First-principles data

chromium niobate (CrNbO4) [I-4m2] was studied in PBE, where its atomic volume equals 12 Å^3/atom.
GaAlNAs [P-6m2] was studied in PBE, where its atomic volume equals 17 Å^3/atom.
Within SevenNet-l3i5 (machine-learned potential), ScYSi2O7 [C2] is found to have an atomic volume of 13 Å^3/atom.
Within PBEsol, HCoSe2 [Cmcm] (pressure: 2.5 GPa) is found to have an atomic volume of 16 Å^3/atom.
Within BLYP, cubic perovskite cesium cadmium chloride is found to have an atomic volume of 33 Å^3/atom. In experiments on it, the volume is 28.12 Å³/atom (diffraction).
AlGaSc2O6 [R3] (pressure: 7.5 GPa) was studied in PBEsol, where its atomic volume equals 10 Å^3/atom.
Within PET-OMat-S (machine-learned potential), wurtzite magnesium sulfide is found to have an atomic volume of 23 Å^3/atom. In the lab, MgS (Fm-3m) shows a volume of 17.61 Å³/atom (diffraction).
Within LDA, cobalt (Co) [Fm-3m] is found to have an atomic volume of 10 Å^3/atom. In experiments on it, the volume is 11.17 Å³/atom (diffraction).
ScIn3B3 [R3m] was studied in PET-OMat-S (machine-learned potential), where its atomic volume equals 21 Å^3/atom.
In2Ni3 [R-3m] was studied in PBE, where its atomic volume equals 16 Å^3/atom.
Within PBE, SnNiBaTe4 [I-4] is found to have an atomic volume of 32 Å^3/atom.
ordered Zr1.5Ti1.5Hg [R32] (biaxial ε_∥ = +2%, (10-10) plane) was studied in LDA, where its atomic volume equals 19 Å^3/atom.